{"formula": "monoclinic CoMnSi₂", "sg": "P2₁, #4", "xc": "DFT (r2SCAN)", "volume [Å³ per atom]": 11.1}
{"formula": "cubic Al₄SiS₈", "sg": "F4̄3m, #216", "xc": "r2SCAN+rVV10", "magnetic moment [μB per atom]": 0.00}
{"formula": "orthorhombic Ti₆Mg₄O₄N₅(0 1 0) slab", "sg": "Cmmm, #65", "xc": "DFT (r2SCAN)", "work function [eV]": 1.62}
{"formula": "Zr3MoN6", "sg": "Ia-3", "xc": "DFT (r2SCAN)", "formation energy [eV per atom]": -1.31}
{"formula": "orthorhombic Cs₂GeO₃", "sg": "Cmcm, #63", "xc": "hybrid DFT (HSE06)", "volume [Å³ per atom]": 22.6, "experimental value": "Cs2GeO3 (P21/c): volume 22.51 Å³/atom (diffraction)"}
{"formula": "minrecordite (CaZnC₂O₆)", "xc": "hybrid DFT (HSE06)", "calculated least direct gap [eV]": 7.12}
{"formula": "tetragonal Zn₄Se₃Cl₂", "sg": "I4̄m2, #119", "xc": "r2SCAN+rVV10", "density [g/cm³]": 4.59, "energy above competing phases [meV/atom]": 17, "cohesive energy [eV/atom]": 2.95}
{"formula": "Ga(OH)F2", "sg": "Pnma", "xc": "hybrid DFT (HSE06)", "calculated band gap [eV]": 6.27}
{"formula": "CdZnSn2O6", "sg": "P-1", "xc": "DFT (r2SCAN)", "bulk modulus [GPa]": 139}
{"formula": "triclinic MoNaSeS(0 1 1̄) slab", "sg": "P1̄, #2", "xc": "r2SCAN+rVV10", "surface energy [J/m²]": 0.63}
{"formula": "rhombohedral Sn₂TeI₂", "sg": "R3̄m, #166", "xc": "rev-vdW-DF2", "density [g/cm³]": 5.49, "energy above competing phases [meV/atom]": 12}
{"formula": "orthorhombic Mg₂Ba₆Li₄NF₁₇", "sg": "Cmmm, #65", "xc": "DFT (r2SCAN)", "bulk modulus [GPa]": 77}
{"formula": "InHf2N3", "sg": "P-3m1", "xc": "DFT (r2SCAN)", "formation energy [eV per atom]": -1.32}
{"formula": "tetragonal AlPd₂CsGe", "sg": "P4/nmm, #129", "xc": "DFT-PBEsol", "bulk modulus [GPa]": 8}
{"formula": "orthorhombic TaHf₃C₄", "sg": "Cmmm, #65", "xc": "DFT (r2SCAN)", "magnetic moment [μB per atom]": 0.00}
{"formula": "rhombohedral Mg₂BaLi₂Si₂", "sg": "R3̄m, #166", "xc": "r2SCAN+rVV10", "calculated band gap [eV]": 0.00}